Calculated properties

Compound	Space group	System	Theory	Calculated lowest direct band-gap energy E_dir [eV]	measured
Al8AsPSb6	Amm2	+3.6% shear strain between [001] and [100]	GGA-PBEsol	0.653	-
trigonal Ge2TiO6	P-3m1	on the lattice of Hf2TiO6	DFT-LDA	0.767	-
hexagonal MoSeS	P-6m2	-0.75% biaxial strain in the (0001) plane	HSE06@PBE	2.143	-
Li4In3GaSe8	R3m	-0.5% biaxial strain in the (0001) plane	PBE0@PBE	1.644	-
SnSe2	-	sheet	GGA-PBEsol	1.097	-
ordered ZrS1.5Se0.5	-	2D form	r²SCAN	1.119	-
orthorhombic Mg7PbSe6Te2	Amm2	+1.2% uniaxial strain along [001]	HSE06@PBE	2.586	-
Cd5ZnSSe5	Pm	+3.6% uniaxial strain along [010], other dimensions held	HSE06@PBE	1.222	-
Ge2SSe	-	sheet	GGA-PBEsol	1.041	-
wurtzite MgTe	-	-	r²SCAN	3.179	band gap 3.49 eV (β, wurtzite, direct)
tetragonal Sn2ZrTiO6	P4mm	on the lattice of Pb2ZrTiO6	GGA-PBE	1.993	-
wurtzite InP	P63mc	at 1 GPa	HSE06@PBE	1.240	InP (P63mc): band gap 1.42 eV (nanostructure, 300 K, photoluminescence)
cubic ZrSiO4	F-43m	-	r²SCAN	5.439	-
Ag3SbSe3	R3c	-	mBJ	1.517	-
zinc-blende MgSe	F-43m	-	DFT-LDA	2.400	band gap 4.0 eV (zincblende)
Ag3AsSe3	R3c	-	r²SCAN	1.435	-